DFT results

rVV10 gives a 2D slab of AgNO₂ in Imm2, orthorhombic (layer number N = 1) a ΔH_f of -0.1 eV atom⁻¹.
DFT (PBE) gives W2MoSi6 in Fmmm a lattice parameter a of 4.562 Å, a b-axis length of 7.869 Å and a lattice parameter c of 13.68 Å.
rSCAN gives β-quartz GeO₂ a calculated bandgap of 3.9 eV. As measured, GeO2 (rutile, P42/mnm) has a band gap of 4.6 eV (single crystal, spectroscopic ellipsometry).
DFT (PBE) gives TiTaNbAl₉ in Fmm2, orthorhombic a lattice parameter a of 5.445 Å, a b-axis length of 8.616 Å and a lattice parameter c of 16.33 Å.
DFT (PBE) gives In₂AlAs₃ in I4̄m2, tetragonal a volume of 27 A^3/atom.
optB88-vdW gives Rb₄SeS in P4/mmm, tetragonal a volume of 41 A^3/atom.
PBE+SOC predicts that the (111) surface of L12 ZrIr3 in Pm-3m (9.2 Å film) has a vacuum work function of 4.6 eV.
HSE06@PBE gives a sheet of Hf3SSe5 in Cm (1 layer) an electron affinity (EA) of 4.6 eV.